Computed values

monoclinic lutetium bismuth oxide (LuBiO4) (space group C2/c, monoclinic) | r2SCAN | volume per atom 13 Å^3/atom
tellurantimony (antimony telluride) | r²SCAN+D4 | volume per atom 33 Å^3/atom; vs measured: volume = 31.97 Å³/atom (302 K, diffraction)